Simulation summary

formula	space group	case	theory	remark	result	experiment
AlGaMgO4	#74	-	HSE06@PBE	-	calculated widest gap near the Fermi level 5.699 eV; calculated gap between filled and empty levels 5.699 eV	-
L21 GaMnCo2	-	(110) face, 4.0 Å film	GGA-PBEsol	-	density of states within about 0.2 eV of the Fermi level 1.237 states/eV per atom; spin polarisation near the Fermi level -25.76 %; largest spin moment on one atom 3.153 μB	-
GaInAs2	#156	(11-20) face, 8.4 Å film	r2SCAN meta-GGA	-	calculated band gap 1.42 eV	bulk Ga0.5In0.5As (alloy, F-43m): band gap 0.75 eV
Pb6SeS5	C2/m	-	optB88-vdW	doubtful: it includes the strain energy of another functional's geometry	formation energy -0.72 eV/atom	-
GaZn2Li2Sb	#6	neutral Ga_Sb center (next to 6 Li and 5 Zn), 36-atom cell, from the pure elements	PBE+D3(BJ)	doubtful: it includes the strain energy of another functional's geometry	formation energy 0.57 eV	-
orthorhombic Cu2GeSe3	#44	(010) face, 11.9 Å film	GGA-PBEsol	doubtful	density of states within about 0.2 eV of the Fermi level 0.163 states/eV per atom	-
W2TaCN2	#8	-	SevenNet-l3i5 (machine-learned potential)	-	bulk modulus 362 GPa	-
antifluorite Na2Te	-	(110) face, 12.9 Å film	DFT-LDA	-	ionization potential 4.82 eV	-
tetragonal SrTiO3	I4/mcm	-	B3LYP	-	calculated widest gap near the Fermi level 3.684 eV; calculated gap between filled and empty levels 3.684 eV	band gap 3.2 eV (single crystal, 4.2 K, spectroscopic ellipsometry)
Nb2Ta2Na3KO12	#115	-	LAK	doubtful: it includes the strain energy of another functional's geometry	energy of mixing from K2TaNbO6 and Na2TaNbO6 in the Fm-3m structure 0.216 meV/atom	-
B2 RuTi	Pm-3m	(110) surface, 12.9 Å film	BLYP	doubtful: it includes the strain energy of another functional's geometry	surface energy 1.87 J/m2	-
gamma''-Ni3Nb	#139	(100) face, 3.6 Å film	SevenNet-l3i5 (machine-learned potential)	-	surface energy 1.91 J/m2	-
Si2Ge2H	-	sheet	HSE06@PBE	-	ionization potential 4.67 eV	-
Fe2Ta	#227	neutral Fe_Ta center, 24-atom cell	LAK	doubtful	net spin moment of the cell 36.63 μB	-
HgZn2SeTe2	#156	-	GGA-PBEsol	-	lattice constant a 4.294 Å; lattice constant c 10.62 Å	-
GaSb	Pa-3	(001) surface, 3.8 Å film	DFT-LDA	-	electron affinity 3.90 eV	GaSb (zincblende, F-43m): electron affinity 4.03 eV (298 K)